Computed values

Q: What does HSE06 give for Ta5N6 (tantalum nitride) (P63/mcm)?
A: The B (HSE06) is 321 GPa, the shear modulus calculated with the HSE06 hybrid functional is 178 GPa and the Young's modulus calculated with HSE06 is 450 GPa.
In the lab, it shows a bulk modulus of 287 GPa (powder, synchrotron XRD in a diamond anvil cell to 41 GPa).

Q: What does HSE06+D3 give for Cd5TeS4 (I-4m2)?
A: The B (HSE06) is 61 GPa, the shear modulus calculated with the HSE06 hybrid functional is 16 GPa, the Young's modulus calculated with HSE06 is 44 GPa, the mean sound velocity v_m is 1.977 km s⁻¹ and the minimum shear modulus is 8.6 GPa.